First-principles data

| Formula | Space group | Case | experimental value | Method | Remark | Result |
|---|---|---|---|---|---|---|
| PbSi9 | R3m | - | - | GGA-PBE | - | theoretical density 3.457 g/cm^3; average distance from each atom to its closest neighbor 2.390 angstrom; lattice parameter along the a axis 3.951 angstrom; lattice constant c 49.02 angstrom; mean distance d_avg of the 4 nearest atoms from the Pb site 2.611 angstrom |
| SiO2 | Fd-3m | at 1.5 GPa | SiO2 (cristobalite, Fd-3m) at ambient pressure: a = 7.18 Å (single crystal, cubic); SiO2 (β-cristobalite, Fd-3m) at ambient pressure: density 2.2 g/cm³ | GGA-PBE | - | lattice parameter along the a axis 7.436 angstrom; theoretical density 1.941 g/cm^3; average distance from each atom to its closest neighbor 1.610 angstrom |
| cubic perovskite cesium germanium iodide | - | - | - | GGA-PBEsol | - | polycrystalline shear modulus in the Voigt-Reuss-Hill approximation 12.58 GPa; isotropic Young's modulus in the Voigt–Reuss–Hill (VRH) scheme 31.55 GPa; elastic stiffness c11 49.83 GPa; elastic stiffness c12 7.12 GPa; elastic stiffness c44 8.70 GPa |
| ringwoodite (magnesium orthosilicate) | - | (001)-plane biaxial strain: -1% | unstrained Mg2SiO4 (γ (ringwoodite), Fd-3m): density 3.563 g/cm³ (298 K) | GGA-PBEsol | - | theoretical density 3.565 g/cm^3; average distance from each atom to its closest neighbor 1.782 angstrom; shortest Mg–X distance (X in the first shell) 2.048 angstrom; longest Mg bond length in the first coordination shell 2.077 angstrom; out-of-plane strain ε_⊥ for the (001) orientation 0.701 % |
| wurtzite aluminum phosphide | P6_3mc, hexagonal | - | - | r²SCAN | without LO-TO splitting | highest phonon wavenumber at q = 0 (without LO–TO splitting) 439 cm-1 |
| rhombohedral NbLi2AsO6 | R3, rhombohedral | - | - | SevenNet-l3i5 (machine-learned potential) | - | polycrystalline shear modulus in the Voigt-Reuss-Hill approximation 33.83 GPa; isotropic Young's modulus in the Voigt–Reuss–Hill (VRH) scheme 88.91 GPa; elastic stiffness c11 206.3 GPa; elastic stiffness c12 97.53 GPa; elastic stiffness c13 20.77 GPa; elastic stiffness c33 102.9 GPa |
| β-manganese monoboride | - | 4.5 GPa | - | r²SCAN | - | DOS near E_F (about ±0.2 eV) 0.221 states/eV per atom; electron spin polarization in an energy window around E_F -0.59 %; largest single-site spin moment (m_max) 2.189 Bohr magnetons |
| NaCl-type silver iodide | - | - | AgI (B3, F-43m): transverse speed of sound 0.86 km/s (polycrystal); AgI (phase not stated): longitudinal speed of sound 2.29 km/s (298 K); AgI (zincblende, F-43m): Debye temperature 134 K; AgI (β, P63mc): Poisson's ratio 0.4 | r²SCAN | - | Poisson's ratio (Hill) 0.362; speed of sound (longitudinal, polycrystalline) 2.848 km s⁻¹; transverse wave speed c_T in a polycrystalline solid 1.325 km s⁻¹; Debye temperature Θ_D from the average sound velocity 145.1 K |
| Na2CO3 | C2/m | - | volume 11.39 Å³/atom (110 K, diffraction) | GGA-PBE | - | V/N 12.0 Å^3/atom |
| hexagonal MoLa2N2O2 | P-6m2, hexagonal | 10 GPa | - | GGA-PBE | - | net magnetization 0.14 μB per atom |
| rhombohedral Al2RuScO6 | R3, rhombohedral | - | - | GGA-PBE | doubtful: the result may have an error that comes from the set-up or the analysis | first-shell ⟨d⟩ at the Al site 1.918 angstrom |
| Be2RuPt | P4/mmm | - | - | r2SCAN+rVV10 | - | V/N 10.8 Å^3/atom |